{"formula": "ZrGeHf4O12", "sg": "I222, no. 23", "xc": "PBE", "formation enthalpy [eV atom⁻¹]": -2.91}
{"formula": "BiCs3SbBr9", "sg": "P3m1, no. 156", "case": "neutral missing Br atom (next to 1 Sb), 28-atom cell", "xc": "PBE", "total spin magnetic moment of the cell [μB]": 1, "largest local spin magnetic moment μ_spin [μB]": 0.290}
{"formula": "RuO2", "sg": "P42/mnm", "case": "(001) surface, 4.6 Å film", "xc": "RPBE", "density of electronic states g(E) within roughly 0.2 eV on either side of the Fermi level [states/eV per atom]": 0.655}
{"formula": "ordered Ta0.25Nb0.75N", "sg": "C2, no. 5", "xc": "AM05", "remark": "doubtful", "m_h* (harmonic average over directions) [m0]": 0.823}
{"formula": "SnGeO4", "sg": "Pmn21", "case": "(100) surface, 9.2 Å film", "xc": "PBE", "ionisation energy [eV]": 6.47}
{"formula": "TaAl", "sg": "R-3m", "xc": "PBE", "a [Å]": 2.922, "c lattice constant [Å]": 14.07, "ρ_calc [g/cc]": 9.955, "average nearest-neighbor distance ⟨d_NN⟩ [Å]": 2.889, "minimum nearest-neighbour distance [Å]": 2.889}
{"formula": "In5BN6", "sg": "P31m, no. 157", "case": "Sn at the In position (site 2 of 2), 1 in 15", "xc": "LDA", "a [Å]": 5.800, "c lattice constant [Å]": 5.396, "mean distance between the dopant and its 4 nearest neighbours [Å]": 2.156, "per-atom volume change ΔV/V_0 [%]": 0.483}
{"formula": "Mo2WTaSe8", "sg": "Pmm2, no. 25", "case": "neutral missing Mo atom (site 2 of 2), 24-atom cell, from the pure elements", "xc": "rSCAN", "remark": "doubtful: it includes the strain energy of another functional's geometry", "defect formation energy [eV]": 5.54}
{"formula": "ordered AlP0.75Sb0.25", "sg": "R3m, no. 160", "case": "S at the P position (site 1 of 3), 1 in 12", "xc": "PBEsol", "a [Å]": 3.991, "c lattice constant [Å]": 38.87, "mean distance between the dopant and its 4 nearest neighbours [Å]": 2.461, "per-atom volume change ΔV/V_0 [%]": -0.321}
{"formula": "Ge3STe2", "sg": "Cm", "case": "(010) surface, 4.0 Å film", "xc": "HSE06", "computed band gap [eV]": 1.19}
{"formula": "4H hexagonal Ag (0001) surface", "case": "16.4 Å film", "xc": "r²SCAN+D3(BJ)", "density of electronic states g(E) within roughly 0.2 eV on either side of the Fermi level [states/eV per atom]": 0.279}
{"formula": "Al2GaAsSb2", "sg": "Imm2, no. 44", "xc": "r²SCAN+D3(BJ)", "m_e* [m0]": 0.17}
{"formula": "ordered Ga0.25Al0.75 (010) surface", "sg": "C2/m, no. 12", "case": "14.6 Å film", "xc": "PBE", "E_surf [J m⁻²]": 0.80}
{"formula": "gamma-SnF2 (001) surface", "case": "10.2 Å film", "xc": "PBEsol", "conduction band minimum below the vacuum level [eV]": 2.64}
{"formula": "Bi2AuAgSr2 (11-20) surface", "sg": "P-6m2, no. 187", "case": "9.8 Å film", "xc": "PBE+D3(BJ)", "computed band gap [eV]": 0.29}
{"formula": "ZrTiSi4", "sg": "Amm2", "case": "(010) surface, 3.6 Å film", "xc": "PBEsol", "average nearest-neighbor distance ⟨d_NN⟩ [Å]": 2.441, "film thickness measured between the outermost atomic centers [Å]": 2.752, "minimum nearest-neighbour distance [Å]": 2.367}
{"formula": "Al3CuNiPt", "sg": "P4mm, no. 99", "xc": "r2SCAN", "V/N [Å³ per atom]": 13.0}
{"formula": "θ-Al2O3", "sg": "C2/m", "xc": "PET-OMAD-S (machine-learned potential)", "V/N [Å³ per atom]": 9.4, "lab value": "volume 9.37 Å³/atom (diffraction)"}
{"formula": "ordered CoGe0.25Si0.75", "sg": "R3, no. 146", "case": "neutral Si on the Ge site, 32-atom cell", "xc": "PBE", "mean outward relaxation of the nearest neighbours around the defect [Å]": -0.027, "largest displacement of a host atom [Å]": 0.037}
{"formula": "Mg2CdHg3Te6", "sg": "C2", "xc": "PBE+D3", "m_e* [m0]": 0.07}
{"formula": "HgAg2Sr (001) surface", "sg": "Cmcm, no. 63", "case": "15.1 Å film", "xc": "r2SCAN", "remark": "doubtful: it includes the strain energy of another functional's geometry", "E_surf [J m⁻²]": 0.75}
{"formula": "ordered Sn0.25Ge0.75S0.5Se0.5", "sg": "Pm, no. 6", "xc": "rVV10", "average layer spacing d_avg [Å]": 5.577}
{"formula": "ordered In0.5Ga0.5P0.5Sb0.5", "sg": "P3m1, no. 156", "xc": "SevenNet-l3i5 (machine-learned potential)", "V/N [Å³ per atom]": 28.4}
{"formula": "BiF5", "sg": "I4/m, no. 87", "xc": "PBE+D3(BJ)", "remark": "doubtful", "a [Å]": 6.657, "lab value": "a = 6.565, c = 4.23 Å (tetragonal)"}
{"formula": "ordered Ta0.5Nb0.5Co3", "sg": "P4/mmm, no. 123", "xc": "PBEsol", "density of electronic states g(E) within roughly 0.4 eV on either side of the Fermi level [states/eV per atom]": 1.061}
{"formula": "O3-ScNaO2 (11-20) surface", "case": "9.4 Å film", "xc": "PBEsol", "average nearest-neighbor distance ⟨d_NN⟩ [Å]": 2.103, "film thickness measured between the outermost atomic centers [Å]": 7.946, "minimum nearest-neighbour distance [Å]": 1.975}
{"formula": "ordered ZnS0.75Se0.25 (11-20) surface", "sg": "P3m1, no. 156", "case": "7.7 Å film", "xc": "HSE06", "conduction band minimum below the vacuum level [eV]": 3.06}
{"formula": "SnCdTe3", "sg": "R3m, no. 160", "xc": "r2SCAN", "density of electronic states g(E) within roughly 0.2 eV on either side of the Fermi level [states/eV per atom]": 0.474}
{"formula": "MoW2NbSi8", "sg": "Cmmm, no. 65", "xc": "PBEsol", "wavenumber of the lowest-lying optical phonon at the Brillouin zone centre (negative if imaginary) [cm^-1]": 111.6}
{"formula": "wurtzite BP (11-20) surface", "case": "4.8 Å film", "xc": "PBE", "average nearest-neighbor distance ⟨d_NN⟩ [Å]": 1.902, "film thickness measured between the outermost atomic centers [Å]": 3.427, "minimum nearest-neighbour distance [Å]": 1.879}
{"formula": "SnZnAs2", "sg": "P-4m2, no. 115", "case": "Au at the Zn position, 1 in 8", "xc": "PBE", "remark": "doubtful", "substitutional energy [eV]": 0.97}
{"formula": "hcp Re", "sg": "P63/mmc", "xc": "rVV10", "density of electronic states g(E) within roughly 0.2 eV on either side of the Fermi level [states/eV per atom]": 0.805}